crystal; symmetry; case; method; remark; result; measured
tetragonal NbTiCSi; P4/mmm, no. 123; P = 3 GPa; PET-MAD-S 1.6 (machine-learned potential); -; volume 13 Å³/atom; -
tetragonal PbTiO2S; P4mm, no. 99; -; GGA-PBE; without LO-TO splitting; highest zone-center phonon 444 cm-1; -
B2 PdCu; -; -; GGA-PBEsol; -; "lattice constant a 2.962 Å; density 10.87 g/cm³; mean distance to the nearest neighbour 2.565 Å"; a = 2.99 Å (CsCl type)
tetragonal Cs2SnCdI6; P4/m, no. 83; (100) in-plane biaxial strain of +1.5%, no out-of-plane cell relaxation; GGA-PBEsol; doubtful; electron effective mass 0.36 m_e; -
B2 CoAl; Pm-3m; -1% biaxial strain in the (001) plane; GGA-PBE; -; "density of states within about 0.2 eV of the Fermi level 0.436 states/eV per atom; mean Fermi velocity 3.167 10⁵ m/s; energy relative to the unstrained cell 2.356 meV/atom; mean in-plane stress, positive in tension -3.002 GPa"; -
cubic W3Pt; Pm-3m, no. 221; keeping the Ni3Pt lattice; MACE-MPA-0 (machine-learned potential); -; "longitudinal speed of sound in a polycrystal 6.315 km/s; transverse speed of sound in a polycrystal 2.668 km/s; elastic Debye temperature 390.0 K"; -
orthorhombic La4N2Se3; Pnnm, no. 58; keeping the La4N2S3 lattice; r2SCAN+D3(BJ)-ATM; without LO-TO splitting; highest zone-center phonon 523 cm-1; -
hexagonal GeSiO4; P-6m2, no. 187; -; r²SCAN; -; "lattice constant a 5.415 Å; lattice constant c 8.838 Å; density 2.438 g/cm³; mean distance to the nearest neighbour 1.630 Å; shortest distance from Ge to its first shell of neighbours 1.712 Å; longest distance from Ge to its first shell of neighbours 1.713 Å"; -
BaSrCaMgGe2O8; P3m1; -; MACE-MPA-0 (machine-learned potential); -; formation energy -2.6 eV/atom; -
Hf2Ti3N5; C2/m; -; WC; -; volume 10 Å³/atom; -
HfSiO4; Cmmm; -; GGA-PBE; -; "shear modulus (Hill average) 127.8 GPa; Young's modulus (Hill average) 325.7 GPa"; HfSiO4 (I41/amd): Young's modulus 297 GPa (powder, nanoindentation)
cubic InBi (indium monobismuthide); Fm-3m, no. 225; -; GGA-PBE; without LO-TO splitting; highest zone-center phonon 84 cm-1; -